Simulation summary

| crystal | space group | system | method | result | experiment |
|---|---|---|---|---|---|
| chalcopyrite LiGaTe2 | - | - | r²SCAN | elastic shear modulus 15 GPa; elastic modulus (E) 37.5 GPa | - |
| IrB3 | P63/mmc | (10-10) surface | r²SCAN | work function φ 4.7 eV | - |
| 1212-type TlSr2YCu2O7 | - | - | r²SCAN | bulk modulus 131 GPa | - |
| spinel HgCr2S4 | - | - | r²SCAN | bulk modulus 89 GPa | - |
| Sc3VO6 | R-3 | - | r²SCAN+U | average volume per atom 12 Å^3/atom | - |
| spinel MgAl2S4 | - | - | HSE06 | calculated E_gap 3.5 eV | MgAl2S4 (Pnma): optical gap 4.33 eV (at 13 K, by optical absorption, on a single crystal) |
| TaCu3 | Fm-3m | - | r²SCAN | density 11.86 g/cm3; energy above the convex hull of competing phases 112 meV/atom; cohesive energy 4.80 eV per atom; total density of states (TDOS) at EF 0.34 per eV per atom | - |
| K2RuO4 | Pnma | - | r²SCAN | average volume per atom 18 Å^3/atom | - |
| Zr3Te2 | I4/mmm | - | r²SCAN | ΔHf -0.8 eV per atom | - |
| Ti3PtN | R-3c | - | r²SCAN | magnetization M 0.0 μB/atom | - |
| LiAu7Al2(105) surface | I4/mmm | - | r²SCAN | surface energy per unit area 0.9 J m-2 | - |
| NaNbO2 | P6_3/mmc | - | r²SCAN | bulk modulus 163 GPa | - |
| CuTaO3 | R-3c | - | derived from the RPA on the volume (on r²SCAN's orbitals) | density calculated in the random-phase approximation 8.82 g/cm3 | - |
| BaCaMgAs2 | Cmc2_1 | - | diffusion Monte Carlo on cohesion (with LDA's fixed nodes) | DMC atomization energy per atom 3.48 eV per atom | - |
| Y2Ni2In | P4/mbm | - | HSE06 | calculated E_gap 0.0 eV | - |
| Sc2TeSe2 | Fddd | light: lamp, lifetime: 1, gap: HSE06, bands: semilocal | AMSET (on r²SCAN's bands) | electron mobility in the cell 70.4 cm²/(V s); hole drift mobility in the PV cell 135.1 cm²/(V s) | - |